Calculated properties

InAu3Sb2 in Cmcm, +1% uniaxial strain parallel to [100] | r2SCAN meta-GGA | cell length a: 13.31 Å | b-axis lattice constant: 7.544 Å | c-axis lattice parameter: 5.581 Å | mass density: 11.25 g/cm³ | average distance from each atom to its closest neighbor: 2.827 Å | shortest bond length from In to its first coordination sphere: 2.881 Å
Cu6RhMn in Fmmm | DFT (PBEsol) | volume: 12.0 Å³ per atom
kyanite (Al2SiO5) in P-1 | HSE06 hybrid DFT | volume: 9.2 Å³ per atom; vs measured: volume = 9.19 Å³/atom (diffraction)
CoHfGe in Pnma | r2SCAN meta-GGA | volume: 14.9 Å³ per atom